Simulation summary

DFT-r2SCAN run on Mn9Cu2Al5 (space group R-3m) finished: volume = 13.8 Å3/atom
DFT-r2SCAN run on sodium zinc orthosilicate (Na2ZnSiO4) (space group Pc) finished: volume = 12.5 Å3/atom; vs measured: volume = 12.51 Å³/atom (diffraction)